Simulation summary

We ran N12 on C₁₈H₁₂AgS₁₂ (space group P1̄) (remark: doubtful: it includes the strain energy of another functional's geometry) and found that its formation enthalpy is 0.1 eV per atom. When HfTiS₄ (space group C2/m) is calculated with r2SCAN+D3(BJ), the ρ is 4.754 g/cm³, the nearest-neighbor distance averaged over all atoms is 2.452 Å, the a-axis lattice constant is 13.05 Å, the b-axis length is 3.520 Å, the lattice constant c is 6.092 Å and the cell angle beta (conventional cell) is 117.7 degrees. When YCu3P2 (space group P-3m1) is calculated with r2SCAN, the bulk modulus is 122 GPa. We ran PBEsol on InMn2Rh3 (space group P4/mmm) (+1.6% uniaxial strain along [001]) and found that its total magnetic moment per atom is 1.4 Bohr magnetons per atom. When HgCd3Se2Te2 (space group R3m) (-2% biaxial strain in the (10-10) plane) is calculated with Stillinger-Weber (force field), the average volume per atom is 30 Å^3/atom. In the lab, NaCl (Fm-3m) shows a Debye temperature of 281 K (298 K, calorimetric, room temperature fit). We ran PBEsol on NaCl (space group R3m) and found that its ΘD (elastic) is 128.4 K. We ran PBEsol on Li₈SnGeO₈ (space group Amm2) (+1.5% shear, axes [010] and [001]) and found that its calculated VBM–CBM gap is 3.2 eV. We ran HSE06 on GeMoF₆ (space group R3̄) and found that its highest spin moment of any atom is 1.727 μB. When C₆N₆O₃ (space group P2₁) (biaxially strained by +2.25% in the (001) plane) is calculated with rVV10 (remark: doubtful: the cell isn't fully relaxed), the average volume per atom is 13 Å^3/atom. When GaAs (F-43m) is measured, the volume is 22.59 Å³/atom (diffraction). When 2H-GaAs is calculated with PBEsol, the average volume per atom is 23 Å^3/atom. We ran r2SCAN+D3(BJ) on V₂Zr₂Se₇Te (space group Pm) (using the Hf₂Zr₂Se₇Te cell parameters) and found that its nearest-neighbor distance averaged over all atoms is 2.614 Å and its V-site bond length averaged over the 6 nearest neighbours is 2.617 Å. When B2 CoGa is calculated with AM05, the near-Fermi-level density of states (DOS, window half-width ≈ 0.2 eV) is 0.699 states/eV per atom and the avg. Fermi velocity vF is 2.681 10⁵ m/s.